First-principles data

Q: What does DFT-r2SCAN give for PdCuZn2 [P4/mmm]?
A: The lattice constant a is 3.923 Å, the lattice constant c is 3.455 Å, the density is 9.393 g/cm³ and the mean distance to the nearest neighbour is 2.614 Å.

Task: estimate the DFT-r2SCAN result for NaPtPS4 [I4/mcm].
Answer: lattice constant a 7.318 Å, lattice constant c 12.45 Å, density 3.760 g/cm³, mean distance to the nearest neighbour 2.249 Å and mean distance from S to its 2 nearest neighbours 2.196 Å

Q: What does DFT-r2SCAN give for Mo2Ru4AgAl [R-3m] (-2.4% uniaxial strain along [0001])?
A: The lattice constant a is 4.367 Å, the lattice constant c is 20.80 Å, the density is 10.60 g/cm³, the mean distance to the nearest neighbour is 2.540 Å, the shortest distance from Mo to its first shell of neighbours is 2.549 Å and the longest distance from Mo to its first shell of neighbours is 3.086 Å.

Q: What does DFT-HSE06 give for ordered MgAs0.5P3.5 [P1] (-2% biaxial strain in the (001) plane)?
A: The lattice constant a is 5.033 Å, the lattice constant b is 5.097 Å, the lattice constant c is 7.684 Å, the density is 2.896 g/cm³, the mean distance to the nearest neighbour is 2.268 Å and the shortest distance from As to its first shell of neighbours is 2.282 Å.

Task: estimate the DFT-HSE06 result for ordered BeZn1.5Cd0.5SeTe2 [C2] (+1% uniaxial strain along [100]).
Answer: lattice constant a 5.926 Å, lattice constant b 17.80 Å, lattice constant c 5.848 Å, density 5.355 g/cm³, mean distance to the nearest neighbour 2.504 Å and shortest distance from Be to its first shell of neighbours 2.356 Å

Task: estimate the DFT-r2SCAN result for ordered In0.5Al0.5P0.5As0.5 [Pmm2] (-3.6% biaxial strain in the (010) plane).
Answer: lattice constant a 3.924 Å, lattice constant b 4.207 Å, lattice constant c 5.583 Å, density 4.463 g/cm³, mean distance to the nearest neighbour 2.416 Å and shortest distance from In to its first shell of neighbours 2.530 Å

Q: What does DFT-r2SCAN give for Au2SrSnCl6 [R-3] (remark: doubtful: two programs disagree under PBEsol)?
A: The lattice constant a is 7.189 Å and the lattice constant c is 19.50 Å.

Task: estimate the DFT-r2SCAN result for ordered CdIn1.5Ga0.5O4 [R-3m].
Answer: lattice constant a 6.453 Å, lattice constant c 15.43 Å, density 6.867 g/cm³ and mean distance to the nearest neighbour 2.097 Å

In experiments on Cu2SnTe3 (Imm2), a = 4.274, b = 12.833 Å (powder XRD, on the paper's own axes). In experiments on unstrained Cu2SnTe3 (cubic, F-43m), the density is 6.23 g/cm³.
Task: estimate the DFT-r2SCAN result for Cu2SnTe3 [Imm2] (-1.6% biaxial strain in the (001) plane).
Answer: lattice constant a 4.292 Å, lattice constant b 12.78 Å, lattice constant c 6.195 Å, density 6.144 g/cm³, mean distance to the nearest neighbour 2.598 Å and shortest distance from Te to its first shell of neighbours 2.559 Å

As measured, unstrained CaTe (B1, Fm-3m) has a density of 4.33 g/cm³.
Task: estimate the DFT-r2SCAN result for CaTe [P6_3/mmc] (+1.5% uniaxial strain along [1-100]).
Answer: lattice constant a 4.505 Å, lattice constant c 7.630 Å, density 4.194 g/cm³, mean distance to the nearest neighbour 3.210 Å, shortest distance from Te to its first shell of neighbours 3.210 Å and longest distance from Te to its first shell of neighbours 3.225 Å

Task: estimate the DFT-HSE06 result for ordered CdS0.2Se0.6Te0.2 [R3m].
Answer: lattice constant a 4.364 Å, lattice constant c 53.56 Å, density 5.406 g/cm³, mean distance to the nearest neighbour 2.645 Å, shortest distance from Cd to its first shell of neighbours 2.540 Å and longest distance from Cd to its first shell of neighbours 2.831 Å

In the lab, LaAu2Ge2 (I4/mmm) shows a = 4.422, c = 10.45 Å (ThCr2Si2-type tetragonal, 300 K, powder XRD).
Q: What does DFT-r2SCAN give for LaAu2Ge2 [I4/mmm]?
A: The lattice constant a is 4.465 Å, the lattice constant c is 10.51 Å, the density is 10.75 g/cm³ and the mean distance to the nearest neighbour is 2.718 Å.

Q: What does DFT-r2SCAN give for V2Ru3Zn [P4/mmm]?
A: The lattice constant a is 2.991 Å, the lattice constant c is 8.963 Å, the density is 9.745 g/cm³, the mean distance to the nearest neighbour is 2.543 Å, the shortest distance from Zn to its first shell of neighbours is 2.648 Å and the longest distance from Zn to its first shell of neighbours is 2.991 Å.

Q: What does DFT-r2SCAN give for Ag2HgSiSe4 [I-42m]?
A: The lattice constant a is 5.862 Å, the lattice constant c is 12.04 Å, the density is 6.100 g/cm³, the mean distance to the nearest neighbour is 2.433 Å, the shortest distance from Se to its first shell of neighbours is 2.294 Å and the longest distance from Se to its first shell of neighbours is 2.714 Å.

Q: What does DFT-r2SCAN give for V5Al [Cmmm] (at 5 GPa)?
A: The lattice constant a is 4.280 Å, the lattice constant b is 12.26 Å, the lattice constant c is 3.022 Å, the density is 5.900 g/cm³, the mean distance to the nearest neighbour is 2.497 Å and the shortest distance from Al to its first shell of neighbours is 2.620 Å.

In the lab, SiSSe (phase not stated) at ambient pressure shows a density of 2.67 g/cm³ (orthorhombic, shock-synthesised, X-ray density).
Q: What does rev-vdW-DF2 give for SiSSe [Cmmm] (at 2 GPa)?
A: The lattice constant a is 7.842 Å, the lattice constant b is 9.799 Å, the lattice constant c is 3.491 Å, the density is 3.444 g/cm³, the mean distance to the nearest neighbour is 2.195 Å and the shortest distance from Si to its first shell of neighbours is 2.143 Å.

Task: estimate the DFT-r2SCAN result for VSn [P6/mmm].
Answer: lattice constant a 5.436 Å, lattice constant c 4.622 Å, density 7.145 g/cm³, mean distance to the nearest neighbour 2.743 Å and shortest distance from Sn to another atom 2.718 Å

Task: estimate the DFT-HSE06 result for RbCdCl2Br [P4/mmm].
Answer: lattice constant a 5.239 Å, lattice constant c 5.543 Å, density 3.805 g/cm³, mean distance to the nearest neighbour 2.867 Å and mean distance from Rb to its 12 nearest neighbours 3.777 Å

As measured, unstrained Ba2IrO4 (K2NiF4-type layered perovskite, tetragonal, I4/mmm) has a = 4.03, c = 13.333 Å.
Task: estimate the DFT-r2SCAN result for Ba2IrO4 [I4/mmm] (-1% biaxial strain in the (110) plane).
Answer: lattice constant a 4.006 Å, lattice constant c 13.22 Å, density 8.310 g/cm³, mean distance to the nearest neighbour 2.198 Å, shortest distance from Ba to its first shell of neighbours 2.636 Å and longest distance from Ba to its first shell of neighbours 2.860 Å

Task: estimate the DFT-r2SCAN result for BaSr2Te3 [P-3m1].
Answer: lattice constant a 4.826 Å, lattice constant c 11.84 Å, density 4.836 g/cm³ and mean distance to the nearest neighbour 3.395 Å

Q: What does DFT-PBEsol give for AlBAs2 [R3m]?
A: The lattice constant a is 3.677 Å, the lattice constant c is 18.62 Å, the density is 4.287 g/cm³, the mean distance to the nearest neighbour is 2.179 Å, the shortest distance from Al to its first shell of neighbours is 2.357 Å and the longest distance from Al to its first shell of neighbours is 2.467 Å.

Task: estimate the DFT-r2SCAN result for Si4CGe3 [P3m1].
Answer: lattice constant a 3.710 Å, lattice constant c 12.39 Å, density 3.848 g/cm³ and mean distance to the nearest neighbour 2.218 Å

In experiments on AlN (Fm-3m), a = 4.04 Å (rocksalt). In experiments on AlN (point group 6mm, P63mc), the density is 3.26 g/cm³.
Task: estimate the DFT-r2SCAN result for AlN [Fm-3m].
Answer: lattice constant a 4.034 Å, density 4.148 g/cm³, mean distance to the nearest neighbour 2.017 Å, shortest distance from Al to its first shell of neighbours 2.017 Å and longest distance from Al to its first shell of neighbours 2.017 Å

Task: estimate the DFT-r2SCAN result for Sc2AlN3 [P-3m1] (+2.4% biaxial strain in the (0001) plane).
Answer: lattice constant a 3.166 Å, lattice constant c 7.466 Å, density 4.073 g/cm³, mean distance to the nearest neighbour 2.195 Å, shortest distance from Al to its first shell of neighbours 2.144 Å and longest distance from Al to its first shell of neighbours 2.144 Å